We ran PBEsol on Ni₂LuB₂C in I4/mmm and found that its crystal density is 8.784 g/cm^3, its nearest-neighbor distance averaged over all atoms is 1.834 Å, its a-axis length is 3.434 Å, its lattice constant c is 10.45 Å and its ⟨d⟩ from the Lu site to its 4 NNs is 2.428 Å. In experiments on it, a = 3.464, c = 10.631 Å (diffraction).
When SnPtPdAu in F-43m is calculated with PBE, the crystal density is 14.65 g/cm^3, the nearest-neighbor distance averaged over all atoms is 2.832 Å, the a-axis length is 6.541 Å and the ⟨d⟩ from the Pd site to its 8 NNs is 2.832 Å.
When Al₂In₃As₄P in R3m is calculated with PBE, the crystal density is 4.580 g/cm^3, the nearest-neighbor distance averaged over all atoms is 2.524 Å, the a-axis length is 4.212 Å, the lattice constant c is 51.62 Å and the ⟨d⟩ from the P site to its 4 NNs is 2.530 Å.
When WHfN₂ in P3m1 is calculated with PBE, the crystal density is 14.66 g/cm^3, the nearest-neighbor distance averaged over all atoms is 2.228 Å, the a-axis length is 2.949 Å, the lattice constant c is 23.48 Å and the ⟨d⟩ from the Hf site to its 6 NNs is 2.285 Å.